First-principles data

W2MoReS8 (P-6m2) (+1.5% shear strain between [1-100] and [11-20]) was studied in optB88-vdW, where its near-Fermi-level density of states (DOS, window half-width ≈ 0.4 eV) equals 0.281 states/eV per atom.
Within HSE06 hybrid DFT, GaAlBi2 (#156) (using the GaAlSb2 cell parameters) is found to have a calculated band-gap energy of 0.0 eV.
SnO (#31) (uniaxially strained by -0.5% along [001]) was studied in PBE+D3(BJ), where its average volume per atom equals 18 Å^3/atom. As measured, unstrained SnO (P4/nmm) has a volume of 18.13 Å³/atom (296 K, diffraction).
MoVS4 (#187) was studied in rev-vdW-DF2, where its magnetic moment equals 0.1 μB/atom.
Within GGA-PBE, WRuIr2O8 (#47) ((001) plane strained biaxially by -3%) is found to have a largest Ru–ligand distance in the first coordination shell of 2.004 angstrom and an ε⊥ (normal to the (001) plane) of 1.679 %.
CsPbCl3 (I4/mcm) was studied in GGA-PBE, where its average volume per atom equals 37 Å^3/atom. As measured, CsPbCl3 (Pm-3m) has a volume of 35.22 Å³/atom (diffraction).
antifluorite Na2S (#225) was studied in GGA-PBE, where its G_Hill equals 18.05 GPa, its VRH-averaged elastic modulus E equals 44.62 GPa, its c11 equals 53.71 GPa, its c12 equals 15.37 GPa and its c44 equals 17.34 GPa. When it is measured, the C11 is 81.4 GPa (antifluorite), the C12 is 33.4 GPa (antifluorite) and the C44 is 21.3 GPa (antifluorite).
Within r2SCAN meta-GGA, K2Sr8Si3S5 (#42) is found to have an average volume per atom of 30 Å^3/atom.
Within r2SCAN meta-GGA, LuCuO2 (R-3m) (at 1.5 GPa) is found to have a calculated band-gap energy of 2.7 eV.
Within GGA-PBE, V2TaMoP4 (#187) is found to have an average volume per atom of 14 Å^3/atom.
aragonite-type LaBO3 (3 GPa) was studied in LDA+U, where its average volume per atom equals 11 Å^3/atom. Experiment gives LaBO3 (Pnma) at ambient pressure a volume of 12.52 Å³/atom (diffraction).
Within MACE-MPA-0+D3(BJ) (machine-learned potential), CsBSe3 (#14) (uniaxial strain ∥ [010]: -3%, transverse dimensions constant) is found to have a strain energy of 2.517 meV/atom and a σ (uniaxial, tension positive) of -1.025 GPa.